DFT results

compound	symmetry	case	theory	remark	result	experiment
PdPt₄	R-3m	+0.8% (0001) biaxial strain	EAM (force field)	-	E(ε) − E(0) 2.034 meV atom⁻¹; average in-plane stress (tensile positive) 2.649 GPa	-
Hf₃Sc₂C₄N	R3m	-	PW91	-	electronic DOS in a window of about ±0.2 eV centered on the Fermi energy 0.266 states/eV per atom	-
cubic TiC	-	-	PBE	-	formation energy -0.89 eV/atom	formation enthalpy -183.8 kJ/mol (face-centred cubic, 298 K)
Au₄N₃Cl₃	C2	-	PBE	-	mean atomic volume 19.6 Å^3/atom	-
TiCuAl2	P4/mmm	-	SevenNet-0 (machine-learned potential)	-	mean atomic volume 14.9 Å^3/atom	-
wurtzite GaN	P6₃mc	-0.75% (0001) biaxial strain	r2SCAN+D3(BJ)-ATM	-	hole effective mass (harmonic mean over directions) 0.478 mₑ; E(ε) − E(0) 1.838 meV atom⁻¹; average in-plane stress (tensile positive) -3.510 GPa	unstrained GaN (wurtzite, P63mc): hole mass 0.8 m_e
Ga₃InSe₄	P3m1	uniaxial strain ∥ [11-20]: +1.5%	PBE+rVV10L	-	theoretical lowest direct bandgap 0.373 eV	-
Zr₂PbBaO₆	Pmm2	-	PBE	-	longest Ba bond length in the first coordination shell 3.160 Å	-
Al₃YN₄	R-3m	-	PBEsol	-	mean atomic volume 9.8 Å^3/atom	-
orthorhombic Ta₃N₅	-	-1.6% (001) biaxial strain	PBE	-	longest N bond length in the first coordination shell 2.251 Å; out-of-plane strain normal to (001) 1.302 %	-
Ga₂TeSe	P-3m1	ordering with P-3m1 symmetry, 15% of pairs unlike	PBE+D3(BJ)	-	mean atomic volume 27.3 Å^3/atom	-
Bi2TeI2	-	sheet	LDA	-	theoretical bandgap 0.00 eV	-
cubic TiBaO₃	Pm-3m	-	PBE	-	me* 0.55 mₑ	TiBaO3 (P4mm): electron mass 6.5 m_e
Nb₃Sc	P2/m	uniaxial strain ∥ [100]: -2%	PBEsol	-	a 2.788 Å; lattice parameter b 4.703 Å; c 5.640 Å; density 7.359 g/cm3; average nearest-neighbour interatomic distance 2.788 Å; shortest Nb–X distance (X in the first shell) 2.788 Å	-
PdCoNi₂	P4/mmm	-	EAM (force field)	-	mean atomic volume 12.1 Å^3/atom	-
V	Im-3m	under an applied pressure of 10 GPa	PBEsol	-	mean atomic volume 12.4 Å^3/atom	V (Im-3m) at ambient pressure: volume 13.83 Å³/atom (298 K, diffraction)
Pb₈SSe₃Te₄	C2/m	-	LDA	doubtful: it includes the strain energy of another functional's geometry	formation energy -0.45 eV/atom	-
Ge5Si3	P3m1	-	PBE	-	mean atomic volume 22.5 Å^3/atom	-
LiSbO₂	P3m1	under an applied pressure of 2 GPa	PBE+D3	-	mean atomic volume 14.7 Å^3/atom	-
rhombohedral LaGaO3	R-3c	-1.5% biaxial strain in the (0001) plane	MACE-MPA-0 (machine-learned potential)	-	E(ε) − E(0) 6.196 meV atom⁻¹; average in-plane stress (tensile positive) -5.561 GPa	-
SnCd₅	R32	-1% (0001) biaxial strain	PBEsol	-	out-of-plane strain normal to (0001) 0.857 %	-
AlCuCo₂	P3m1	-	PET-OMat-S (machine-learned potential)	-	GH 63.88 GPa; modulus of elasticity (Hill average) 167.3 GPa; C11 233.3 GPa; C12 123.7 GPa; C13 78.12 GPa; C33 289.3 GPa	-
Ga₄Mn	Im-3m	-	RPBE	-	largest atomic spin magnetic moment 1.249 μB	ordered moment 0.8 μB (for Mn, at 1.5 K, by neutron powder diffraction, on a polycrystal)
Ni₄Lu₃YSb₄	P-43m	under an applied pressure of 6 GPa	r²SCAN	without LO-TO splitting	highest-frequency Γ mode without LO–TO splitting 237 1/cm	-